First-principles data

With HSE06, we obtain for the (100) surface plane of CaZnGa3 intermetallic (I4mm) (film thickness 8.3 Å) (remark: doubtful: it includes the strain energy of another functional's geometry) a γ_surf of 0.8 J m⁻². Calculations on La5RuSn2 intermetallic (Pbam) with GGA-PBEsol yield an enthalpy of formation of -0.6 eV per atom. Calculations on a neutral vacant Sc site (11-fold site) in Sc5Pd2As (scandium palladium arsenide) (Fmmm) (pure-element reservoirs, 32-atom supercell) with GGA-PBEsol yield an E_form of 2.3 eV. Calculations on PtPd4Bi intermetallic (C2/m) with r2SCAN+SOC yield a DOS within ~0.2 eV of E_F of 0.609 states/eV per atom. Calculations on the (110) surface of Cs2KCrBr6 (Fm-3m) (15.7 Å film) with GGA-PBEsol yield a γ_surf of 0.2 J m⁻². With optPBE-vdW, we obtain for BaMg3 intermetallic (P63/mmc) a DOS within ~0.2 eV of E_F of 0.975 states/eV per atom. With r2SCAN+rVV10, we obtain for the (10-10) surface of YNiIn (P-62m) (19.1 Å film) a DOS within ~0.2 eV of E_F of 0.773 states/eV per atom. Calculations on a neutral vacant Y site (next to 2 As, 1 Bi and 3 Sb) in As2 Bi1 Sb3 Y6 (P-1) (pure-element reservoirs, 36-atom supercell) with r²SCAN yield an E_form of 5.4 eV. Calculations on I at the Te position in Cr5 Se4 Te4 (C2/m) (1/8 substitution) with GGA-PBEsol yield a DOS within ~0.4 eV of E_F of 0.388 states/eV per atom, a spin polarization P close to the Fermi level of 75.91 %, a M_tot per cell of 29.07 Bohr magnetons and a largest local magnetic moment (spin contribution) of 2.963 Bohr magnetons. With DD-RSH-CAM, we obtain for a neutral N vacancy (site 2 of 3) in ScAl5N6 (P-4m2) (48-atom cell) a calculated max. energy gap near E_F of 2.475 eV and a calculated HOMO-LUMO gap of 0.000 eV. Calculations on the (100) surface plane of CaAuAl intermetallic (P4/nmm) (film thickness 10.7 Å) with GGA-PBEsol yield a DOS within ~0.2 eV of E_F of 0.624 states/eV per atom. Calculations on NbMo2WIr8Al4 (I4/mmm) with r²SCAN yield a mass density of 15.39 g/cc, a ⟨d_NN⟩ of 2.626 Å, a cell length a of 5.709 Å, a c of 14.00 Å, a mean W–neighbor distance (12 nearest neighbors) of 2.789 Å and a mean Nb–neighbor distance (12 nearest neighbors) of 2.802 Å. With GGA-PBEsol, we obtain for Sr2InGa3O8 (strontium indium gallium oxide) (R-3m) a m_e* of 0.28 m₀. With SevenNet-0 (machine-learned potential), we obtain for Ag4Cu3Al intermetallic (R3m) (remark: without LO-TO splitting) a highest phonon wavenumber at q = 0 (without LO–TO splitting) of 311 1/cm. Calculations on Sb4 Sn1 Te7 (P-3m1) with optB86b-vdW yield a calculated HOMO-LUMO gap of 0.149 eV. Calculations on the (110) surface of Sr2SnO4 (Cmce) (13.0 Å film) with GGA-PBEsol yield a calculated E_g^dir of 2.460 eV. Measurements on bulk Sr2SnO4 (Cmce) find an optical gap of 4.6 eV (roughly, at an unstated temperature, by optical absorption). With TASK, we obtain for aluminum niobate (P2/c) (remark: doubtful) a direction-averaged hole mass m_h (harmonic mean) of 2.060 m₀. With r²SCAN, we obtain for In substituting for Ga (5-fold site) in La2Au4ZnGa3 (P-4m2) (1 in 12) a cell length a of 4.492 Å, a c of 10.41 Å, a doped-site bond distance d_avg, averaged over the 5 nearest neighbours of 2.748 Å and a relative change in volume per atom of 1.004 %. With r²SCAN, we obtain for the (100) surface plane of Mo3Al8 intermetallic (C2/m) (film thickness 9.0 Å) a calculated energy gap of 0.0 eV. Calculations on Te at the Sb position in As2 Ga1 In3 Sb2 (Pmm2) (1/8 substitution) with vdW-DF2 (remark: doubtful: it includes the strain energy of another functional's geometry) yield a ΔE_sub of -0.4 eV. Calculations on a (001)-oriented film of CsNaZnS2 (cesium sodium zinc sulfide) (approximately 8 Å thick, indexed in the ordered unit cell, with Te on the outermost S sites) with BLYP yield an E_vac − E_CBM of 2.4 eV. Calculations on P1 Pt1 S1 (P213) with LDA (remark: doubtful: it includes the strain energy of another functional's geometry) yield an enthalpy of formation of -0.6 eV per atom. Calculations on Hf2TeSe5 (Pm) with HSE06+D3(BJ) yield a mixing energy relative to HfTe3 and HfSe3 in the P-1 structure of -6.278 meV per atom. Calculations on Ge at the As position in As2 Ba1 O11 Ta2 (R-3m) (12.5% Ge-doped) with r²SCAN yield a M_tot per cell of 1 Bohr magnetons.